DFT results

| Crystal | Symmetry | Case | Theory | Remark | Volume [Å³/atom] | measured |
|---|---|---|---|---|---|---|
| cubic TiScCaBaO6 | F-43m, No. 216 | - | PBEsol+U | - | 13.0 | - |
| RuAgPtNiAl4 | Pmmm | - | PET-OMat-S (machine-learned potential) | - | 14.0 | - |
| Ca2Au4GaGe3 | P-4m2 | +0.5% uniaxial strain along [001] | DFT (r2SCAN) | - | 20.4 | - |
| Y3Sc3Al2N8 | R3m | -0.75% uniaxial strain along [1-100] | hybrid DFT (HSE06) | - | 11.7 | - |
| monoclinic BaSeP2O8 | C2/m, No. 12 | (001)-plane biaxial strain: -4.5% | DFT (PBEsol) | - | 13.1 | - |
| monoclinic Hg2Pb2SeTe3 | Cm, No. 8 | - | DFT (r2SCAN) | - | 34.3 | - |
| monoclinic NbInS3 | P21/m, No. 11 | - | rev-vdW-DF2 | - | 19.8 | - |
| PAuF6 | Fm-3m | - | DFT (PBEsol) | - | 17.6 | - |
| Zr3Pt2NiGe3 | P3m1 | -0.5% biaxial strain in the (11-20) plane | r²SCAN+SOC | - | 18.5 | - |
| monoclinic GeF4 (germanium tetrafluoride) | C2/c, No. 15 | - | DFT-LDA | - | 12.0 | GeF4 (I-43m): volume 16.50 Å³/atom (diffraction) |
| tetragonal Ga6AuSr | P4/mmm, No. 123 | - | MS-PBEl | - | 20.2 | - |
| monoclinic Ag2GeS3 | Cc, No. 9 | - | DFT (r2SCAN) | - | 22.2 | Ag2GeS3 (Cmc21): volume 22.06 Å³/atom (diffraction) |
| TaTi | P4/nmm | -3% biaxial strain in the (100) plane | BEEF-vdW | - | 17.5 | - |
| rhombohedral In2S3 (indium sulfide) | R-3c, No. 167 | - | PET-OMAD-S (machine-learned potential) | - | 22.0 | volume 21.83 Å³/atom (diffraction) |
| rhombohedral AlInS3 | R3c, No. 161 | (0001)-plane biaxial strain: +2% | MACE-MPA-0 (machine-learned potential) | - | 20.3 | - |
| orthorhombic Si5Ge4Sn | Imm2, No. 44 | - | DFT (r2SCAN) | - | 22.4 | - |
| monoclinic Cs2UO2Cl4 (cesium uranyl chloride) | C2/m, No. 12 | (010)-plane biaxial strain: +3% | r²SCAN+SOC | - | 30.8 | unstrained Cs2UO2Cl4 (C2/m): volume 29.24 Å³/atom (diffraction) |
| tetragonal CuNi4Pt3 | I4/mmm, No. 139 | at a pressure of 10 GPa | DFT (r2SCAN) | doubtful | 12.1 | - |
| orthorhombic VLuPO | Pmma, No. 51 | (100)-plane biaxial strain: -1% | MACE-MPA-0+D3(BJ) (machine-learned potential) | - | 16.4 | - |
| cubic Ti (titanium) | Pm-3n, No. 223 | - | MACE-MPA-0 (machine-learned potential) | - | 17.3 | Ti (P63/mmc): volume 17.64 Å³/atom (diffraction) |
| triclinic Cu8SiGe3S12 | P1, No. 1 | - | DFT (PBEsol) | - | 18.5 | - |
| cubic TiRh2Ge | Fm-3m, No. 225 | - | rSCAN | - | 14.3 | - |
| trigonal Bi2ThLi2 | P-3m1, No. 164 | - | r²SCAN+rVV10 | - | 28.4 | - |
| hexagonal Cu5Hg | P-62m, No. 189 | - | TM | - | 12.8 | - |